First-principles data

1. BaCl4 (P-1): HSE06 computed E_g 4.0 eV
2. nickel(II) sulfide (No. 136): HSE06 computed E_g 0.0 eV [experiment: NiS (hexagonal NiAs-type, low-temperature phase, P63/mmc): band gap = 0.15 eV (single crystal, optical reflectivity)]